compound, symmetry, system, measured, functional, result
TiO(NO3)2, "I-4, No. 82", -, -, r2SCAN+rVV10, mass per unit volume 2.39 g/cm3; energy above the convex hull of competing phases 57 meV per atom; cohesive energy E_c 4.58 eV atom⁻¹
Rb2TiSe2S, "P-1, No. 2", -, -, r2SCAN+rVV10, formation energy -1.50 eV atom⁻¹
LaWO3, Pnma, (100) surface, -, r2SCAN meta-GGA, specific surface energy 1.28 J m⁻²
In3O4, C2/m, -, -, r2SCAN meta-GGA, formation energy -1.63 eV atom⁻¹
Mg3B6C8, "P6_3, No. 173", -, -, r2SCAN meta-GGA, atomic volume 9.7 Å^3/atom
ZrV2O5, C2/c, -, -, r2SCAN+U, atomic volume 11.4 Å^3/atom
Fe3Ga, "Pm-3n, No. 223", -, Fe3Ga (Pm-3m): volume = 12.67 Å³/atom (diffraction), r2SCAN meta-GGA, atomic volume 12.3 Å^3/atom
high-pressure δ-V2O5, -, -, V2O5 (Pmmn): formation enthalpy = -1556 kJ/mol (298 K), r2SCAN+rVV10, formation energy -2.48 eV atom⁻¹
KLaAg6Sc3TaO12, "P312, No. 149", -, -, r2SCAN meta-GGA, net magnetic moment μ 0.00 μB/atom
Co2InAlO6, "R3, No. 146", -, -, r2SCAN+U, net magnetic moment μ 0.00 μB/atom
Ni2Be3B, P63/mmc, "double counting: fixed, kelvin: 600", -, "PBEsol+DMFT at 600 K with a fixed double counting, paramagnetic", "PM-state E_gap (DMFT) 0.0 eV; DMFT mass enhancement 1.20; Sommerfeld coefficient γ per formula unit from DMFT 5.2 mJ/(mol K²); largest long-time local moment (z component, paramagnetic DMFT) 0.00 μ_B; largest instantaneous local magnetic moment along one axis from DMFT 0.97 μ_B"
Hf6Nb2Mn11, "P-6m2, No. 187", -, -, r2SCAN+DMFT at 600 K with a fixed double counting, "percentage of magnetic-ion-derived states at the poorer edge of the DMFT gap E_g, reported as 0 if E_g is zero or set by a wide band 0.00 %"